First-principles data

Within ωB97X, Cu2BeGeSe4 (I-4, no. 82) is found to have a computed band-gap energy of 5.92 eV.
Within WC, TaInO4 (Pnc2, no. 30) (remark: doubtful: it includes the strain energy of another functional's geometry) is found to have an E − E(P2/c ordering) of 28.12 meV atom⁻¹.
Within PBEsol, La2AsPO8 (I-4) (+1% uniaxial strain along [100]) is found to have a cell volume per atom of 12.8 Å³ per atom.
HgO (P3221, no. 154) (+1.5% equibiaxial strain in (10-10)) was studied in r²SCAN+D3(BJ), where its E_strained − E_unstrained equals 1.254 meV atom⁻¹ and its direction-averaged in-plane stress σip (positive for tension) equals 0.980 GPa.
Within HSE06+D3, C5N4 (R3c, no. 161) (+1% equibiaxial strain in (11-20)) is found to have a cell volume per atom of 15.3 Å³ per atom.
Within HSE06, TiAg2Al (P4/mmm) (remark: without LO-TO splitting) is found to have a highest phonon wavenumber at q = 0 (without LO–TO splitting) of 233 cm^-1.
Within rev-vdW-DF2, ZnS2C2Se6F6 (R-3) (at 4 GPa) is found to have a cell volume per atom of 17.0 Å³ per atom.
Ag4HgAs2 (R-3m, no. 166) was studied in LAK, where its D(E) averaged from about 0.2 eV below to about 0.2 eV above EF equals 0.301 states/eV per atom.
calcium ferrite-type Ti2NaO4 was studied in vdW-DF2, where its magnetic moment per atom equals 0.14 Bohr magnetons per atom.
GaRuPdHf (F-43m, no. 216) (with the lattice vectors of HfPdNiGa) was studied in PBEsol, where its D(E) averaged from about 0.2 eV below to about 0.2 eV above EF equals 0.633 states/eV per atom, its mean magnitude of the group velocity on the Fermi surface equals 4.196 10⁵ m/s, its second-order elastic constant C11 equals 207.6 GPa, its second-order elastic constant C12 equals 245.3 GPa and its second-order elastic constant C44 equals 91.38 GPa.
Ga3InAsSb3 (Amm2, no. 38) was studied in PBEsol (remark: doubtful), where its absorption index k at 589 nm equals 1.823.
C6H10F6N2Si (P2/c) (at 2 GPa) was studied in r²SCAN+D3(BJ), where its electron band mass equals 1.97 m_e.
Within r2SCAN, AuPtMo (Cmmm, no. 65) (with the lattice vectors of MoPdPt) is found to have a mean NN distance of 2.725 Å and an avg. NN distance at the Au site (12 neighbors) of 2.790 Å.
HgFe8 (I4/mmm, no. 139) was studied in PBEsol, where its magnetic moment per atom equals 2.15 Bohr magnetons per atom.
Within HSE06, Ba2PtHgN (P4/mmm) is found to have a D(E) averaged from about 0.2 eV below to about 0.2 eV above EF of 0.566 states/eV per atom, a G_Hill of 24.27 GPa, a VRH-averaged elastic modulus E of 63.73 GPa, a second-order elastic constant C11 of 80.17 GPa, a second-order elastic constant C12 of 23.20 GPa and a second-order elastic constant C13 of 34.41 GPa.
Within r²SCAN+D3(BJ), Pt4VSe8Te2 (P3m1, no. 156) is found to have a computed band-gap energy of 0.00 eV.
GaMnPdBa (R3m, no. 160) was studied in r2SCAN, where its D(E) averaged from about 0.2 eV below to about 0.2 eV above EF equals 0.339 states/eV per atom, its mean magnitude of the group velocity on the Fermi surface equals 4.786 10⁵ m/s, its spin polarization ratio near the Fermi energy equals 65.27 %, its G_Hill equals 20.08 GPa, its VRH-averaged elastic modulus E equals 53.06 GPa and its second-order elastic constant C11 equals 118.4 GPa.
Within sX-LDA, NdAs2O4Cl (P4/mmm, no. 123) is found to have a maximum atom-resolved spin moment of 2.684 Bohr magnetons.
MoMnCa2O6 (I4/m, no. 87) was studied in PET-OMat-S (machine-learned potential), where its cell volume per atom equals 12.4 Å³ per atom.
TiMgO3 (Cmcm, no. 63) was studied in TPSS, where its mh* (harmonic average over directions) equals 0.762 m_e.
Within PET-MAD-S 1.6 (machine-learned potential), CdSiCl6 (R-3, no. 148) is found to have a G_Hill of 19.05 GPa, a VRH-averaged elastic modulus E of 48.27 GPa, a second-order elastic constant C11 of 55.56 GPa, a second-order elastic constant C12 of 16.78 GPa, a second-order elastic constant C13 of 23.76 GPa and a second-order elastic constant C33 of 77.03 GPa.
CoLaBa2O6 (Fm-3m, no. 225) (+1% equibiaxial strain in (001)) was studied in r2SCAN, where its ρ equals 6.356 g/cm^3, its mean NN distance equals 2.133 Å, its distance from lanthanum to the closest atom in its first coordination shell equals 2.307 Å, its distance from lanthanum to the furthest atom in its first coordination sphere equals 2.347 Å and its strain perpendicular to the (001) plane equals -0.535 %.
Within PBEsol, BiEu2Sb2 (Immm, no. 71) is found to have a lattice parameter a of 4.404 Å, a b lattice parameter of 7.678 Å, a unit-cell parameter c of 8.781 Å, a ρ of 8.461 g/cm^3, a mean NN distance of 3.183 Å and a distance from bismuth to the closest atom in its first coordination shell of 3.187 Å.
Within rigid-ion Morse (force field), Sr2ZrSnO6 (P21/c) is found to have a cell volume per atom of 13.7 Å³ per atom.
Experimentally, V2Ti2C3N (alloy, Fm-3m) has a Young's modulus of 450 GPa (sound velocity). V2Ti2C3N (R-3m, no. 166) was studied in PET-MAD-S 1.6 (machine-learned potential), where its G_Hill equals 165.4 GPa, its VRH-averaged elastic modulus E equals 404.7 GPa, its second-order elastic constant C11 equals 454.7 GPa, its second-order elastic constant C12 equals 121.4 GPa, its second-order elastic constant C13 equals 157.4 GPa and its second-order elastic constant C33 equals 413.3 GPa.
Within GW (G₀W₀@HSE06), C6H10O3 (P32, no. 145) (8 GPa) is found to have a computed Eg^dir of 8.104 eV.
Bi2Mg2SrO8 (R-3, no. 148) was studied in HSE06, where its computed band-gap energy equals 2.38 eV.
Bi4As2Se3 (P-3m1) was studied in LDA (VWN) (remark: doubtful: the gap is so narrow that the bands may be inverted), where its mh* (harmonic average over directions) equals 0.405 m_e.
Within SevenNet-0 (machine-learned potential), Mn2HfAs2 (I4/mmm, no. 139) (remark: doubtful: it relaxed to a cell whose proportions differ from the given one's by over 8%) is found to have an E_f of -0.35 eV atom⁻¹.
Within PBE0, tetragonal zircon BiVO4 (I41/amd) (+2.4% biaxial strain in the (001) plane) is found to have a computed band-gap energy of 4.71 eV.
CoIr2Zr (P4/mmm, no. 123) was studied in LDA, where its cell volume per atom equals 14.1 Å³ per atom.
Hg3Cd5Se6Te2 (R3m, no. 160) (+0.75% [1-100] uniaxial strain) was studied in r2SCAN, where its lattice parameter a equals 4.449 Å, its unit-cell parameter c equals 86.45 Å, its ρ equals 6.402 g/cm^3, its mean NN distance equals 2.690 Å, its distance from tellurium to the furthest atom in its first coordination sphere equals 2.839 Å and its mean transverse strain ε_trans equals -0.278 %.